First-principles data

We ran DFT-PBEsol on RbTlBa₂Br₆ (space group R3, no. 146) (lattice fixed to that of KTlBa₂Br₆) (remark: without LO-TO splitting) and found that its highest-frequency Γ mode without LO–TO splitting is 135 cm^-1. We ran DFT-HSE06 on Ti₂AlN (space group P6₃/mmc, no. 194) ((0001)-plane biaxial strain: -0.5%) (remark: without LO-TO splitting) and found that its highest-frequency Γ mode without LO–TO splitting is 625 cm^-1. When Zr2N2Se (space group P63/mmc) (-1% biaxial strain in the (0001) plane) is calculated with DFT-HSE06 (remark: without LO-TO splitting), the highest-frequency Γ mode without LO–TO splitting is 658 cm^-1. When FeSi-type RuSi (space group P2₁3, no. 198) ((111)-plane biaxial strain: -3%) is calculated with PET-MAD-S 1.6 (machine-learned potential) (remark: without LO-TO splitting), the highest-frequency Γ mode without LO–TO splitting is 433 cm^-1. When BiSbTe₃ (space group P2/m, no. 10) (1.5 GPa) is calculated with optB88-vdW (remark: without LO-TO splitting), the highest-frequency Γ mode without LO–TO splitting is 151 cm^-1. Experimentally, BiSbTe3 (alloy, R-3m) at ambient pressure has a highest zone-centre phonon of 155.5 cm⁻¹ (Raman). When Ti₂HgCl₄ (space group C2/m, no. 12) (0.5 GPa) is calculated with PET-OMAD-S+D3(BJ) (machine-learned potential) (remark: without LO-TO splitting), the highest-frequency Γ mode without LO–TO splitting is 394 cm^-1. We ran HISS on TlScF6 (space group R-3) (at 5 GPa) (remark: without LO-TO splitting) and found that its highest-frequency Γ mode without LO–TO splitting is 612 cm^-1. We ran DFT-PBEsol on CaAg₂InS₄ (space group I4̄2m, no. 121) (remark: without LO-TO splitting) and found that its highest-frequency Γ mode without LO–TO splitting is 315 cm^-1. When GaS (space group R-3m) is calculated with PET-OMat-S+D3(BJ) (machine-learned potential) (remark: without LO-TO splitting), the highest-frequency Γ mode without LO–TO splitting is 358 cm^-1. Measurements on GaS (3R rhombohedral R-3m) find a highest zone-centre phonon of 362 cm⁻¹ (film, Raman). When Ag₂ZnI₄ (space group I4̄, no. 82) is calculated with DFT-HSE06 (remark: without LO-TO splitting), the highest-frequency Γ mode without LO–TO splitting is 172 cm^-1. We ran MACE-MPA-0 (machine-learned potential) on ordered Ba₀.₅Sr₀.₅GeO₃ (space group Fm3̄m, no. 225) (remark: without LO-TO splitting) and found that its highest-frequency Γ mode without LO–TO splitting is 658 cm^-1. When ordered Zn₀.₄Mg₀.₆Te (space group I4̄m2, no. 119) is calculated with DFT-PBEsol (remark: without LO-TO splitting), the highest-frequency Γ mode without LO–TO splitting is 295 cm^-1. We ran DFT-HSE06 on MgTiRuIr (space group F4̄3m, no. 216) (remark: without LO-TO splitting) and found that its highest-frequency Γ mode without LO–TO splitting is 352 cm^-1. When Ga₄NP₂As (space group Cm, no. 8) is calculated with MACE-MPA-0 (machine-learned potential) (remark: without LO-TO splitting), the highest-frequency Γ mode without LO–TO splitting is 426 cm^-1. We ran DFT-HSE06 on ThNBr (space group P4/nmm, no. 129) (biaxially strained by -1.5% in the (001) plane, cell otherwise fixed) (remark: doubtful: it relaxed to a cell whose proportions differ from the given one's by over 8%; without LO-TO splitting) and found that its highest-frequency Γ mode without LO–TO splitting is 625 cm^-1. We ran HISS on Ag₂SCl₆ (space group C2/m, no. 12) (remark: without LO-TO splitting) and found that its highest-frequency Γ mode without LO–TO splitting is 310 cm^-1. When ZrSnSSe₃ (space group P3m1, no. 156) (0.5 GPa) is calculated with HSE06+D3 (remark: without LO-TO splitting), the highest-frequency Γ mode without LO–TO splitting is 320 cm^-1. We ran PET-OMat-S+D3(BJ) (machine-learned potential) on ordered In₀.₅Ga₀.₂₅Al₀.₂₅As (space group P4̄m2, no. 115) (remark: without LO-TO splitting) and found that its highest-frequency Γ mode without LO–TO splitting is 353 cm^-1. When Zr₂Pd₃Ag (space group P4mm, no. 99) is calculated with MACE-MPA-0 (machine-learned potential) (remark: without LO-TO splitting), the highest-frequency Γ mode without LO–TO splitting is 184 cm^-1. We ran DFT-PBEsol on tetragonal YNbO₄ (-0.75% uniaxial deformation along [001]) (remark: without LO-TO splitting) and found that its highest-frequency Γ mode without LO–TO splitting is 784 cm^-1. Measurements on unstrained YNbO4 (M fergusonite (monoclinic), C2/c) find a highest zone-centre phonon of 815 cm⁻¹ (powder, Raman-active modes only, Raman spectroscopy). When CdAs₂ (space group I4₁22, no. 98) ((110)-plane biaxial strain: -3%) is calculated with DFT-r2SCAN (remark: without LO-TO splitting), the highest-frequency Γ mode without LO–TO splitting is 263 cm^-1. We ran DFT-PBEsol on HfNbSi₂C₄ (space group P3m1, no. 156) (remark: without LO-TO splitting) and found that its highest-frequency Γ mode without LO–TO splitting is 803 cm^-1. When Mg₃Hg₃S₄Se₂ (space group P4mm, no. 99) is calculated with DFT-PBEsol (remark: without LO-TO splitting), the highest-frequency Γ mode without LO–TO splitting is 258 cm^-1. When BeCdSe₂ (space group Cm, no. 8) (1 GPa) is calculated with DFT-PBEsol (remark: without LO-TO splitting), the highest-frequency Γ mode without LO–TO splitting is 512 cm^-1.